Calculated properties

[PET-MAD-S 1.6 (machine-learned potential)] hafnium (Hf) in Im-3m, No. 229, under an applied pressure of 2 GPa: average volume per atom = 21.6 Å³/atom [measured: Hf (P63/mmc) at ambient pressure: volume = 22.35 Å³/atom (diffraction)]
[PBE] Al1 As3 Ga2 in Cm, No. 8, ordered, space group Cm, 50% unlike pairs: average volume per atom = 23.7 Å³/atom
[PBEsol] Co1 Ni6 Pt1 in R-3m, No. 166: average volume per atom = 11.2 Å³/atom
[MACE-MPA-0 (machine-learned potential)] Ca1 O6 Pb1 Zr2 in I-42m, No. 121: average volume per atom = 14.1 Å³/atom
[PET-OMat-S (machine-learned potential)] rhenium diboride (ReB2) in Pmmn, No. 59: average volume per atom = 9.2 Å³/atom [measured: ReB2 (P63/mmc): volume = 9.08 Å³/atom (diffraction)]
[SevenNet-0 (machine-learned potential)] Nb4C3Si MAX phase, ε_[0001] = -2%, uniaxial: average volume per atom = 12.7 Å³/atom
[SevenNet-l3i5 (machine-learned potential)] GaAlN2 in P3m1, -0.5% biaxial strain in the (0001) plane: average volume per atom = 11.1 Å³/atom
[r²SCAN] Pb3C2Ge in P3m1, at 3 GPa: average volume per atom = 21.7 Å³/atom
[PBE] CuPt-ordered In2AsSb: average volume per atom = 32.7 Å³/atom
[r²SCAN] calcium selenate (CaSeO4) in Cmcm, No. 63: average volume per atom = 13.9 Å³/atom
[vdW-DF2] Ag4C2N3F3 in P-62m (remark: doubtful: it relaxed to a cell whose proportions differ from the given one's by over 8%): average volume per atom = 15.9 Å³/atom
[PBEsol] Ca1 Cd1 O8 S2 in Amm2, No. 38, ε_[100] = +2.4%, uniaxial: average volume per atom = 12.6 Å³/atom